Computed values

We ran rVV10 on S substituting for O (next to 2 Cd and 2 Sn) in MgCd2Sn3O6 (P1) (1 in 12) (remark: doubtful: it relaxed to a cell whose proportions differ from the given one's by over 8%) and found that its calculated largest E_g near the Fermi energy is 1.252 eV and its calculated HOMO-LUMO energy gap ΔE_HL is 1.252 eV.
We ran r2SCAN0 on a Bi atom occupying a Te lattice site (site 2 of 4) in WMoSe2Te2 (P3m1) (1-in-12 replacement) (remark: doubtful) and found that its calculated largest E_g near the Fermi energy is 0.406 eV, its calculated HOMO-LUMO energy gap ΔE_HL is 0.000 eV and its net spin magnetisation per cell is 1 μ_B.
We ran HSE06 on CuSiO3 (Pmma) (remark: not the ground state; doubtful) and found that its calculated largest E_g near the Fermi energy is 3.809 eV. Measurements on CuSiO3 (dehydrated dioptase, R-3) find a band gap of 3.52 eV (powder, 300 K, UV-VIS reflectance).
When a neutral Mg antisite on the Zn site in MgZn2Te3 (magnesium zinc telluride) (I-4m2) (simulation box of 30 atoms) is calculated with GW (G₀W₀@r2SCAN), the calculated largest E_g near the Fermi energy is 2.835 eV and the calculated HOMO-LUMO energy gap ΔE_HL is 2.835 eV.
We ran r²SCAN on a neutral Te-site vacancy in Be2CdHgTe4 (beryllium cadmium mercury telluride) (I-4) (simulation box of 40 atoms) and found that its calculated largest E_g near the Fermi energy is 1.703 eV and its calculated HOMO-LUMO energy gap ΔE_HL is 1.703 eV.
We ran HSE06 on a neutral F-site vacancy (site 2 of 5) in NaZr2TiF11 (sodium zirconium titanium fluoride) (C2/m) (simulation box of 30 atoms) and found that its calculated largest E_g near the Fermi energy is 5.770 eV, its calculated HOMO-LUMO energy gap ΔE_HL is 1.011 eV, its net spin magnetisation per cell is 3 μ_B and its maximum spin magnetic moment on a single atom is 1.476 μ_B.
We ran HSE06 on a neutral Te-site vacancy (site 1 of 5) in Cd4ZnTe5 (cadmium zinc telluride) (Cm) (simulation box of 30 atoms) and found that its calculated largest E_g near the Fermi energy is 1.813 eV and its calculated HOMO-LUMO energy gap ΔE_HL is 1.813 eV. Experiment gives undoped Cd4ZnTe5 (alloy, F-43m) a band gap of 1.57 eV (300 K, optical transmission cut-on).
When Ra2CaSeO6 (Fm-3m) is calculated with LAK, the calculated largest E_g near the Fermi energy is 2.936 eV and the calculated HOMO-LUMO energy gap ΔE_HL is 2.936 eV.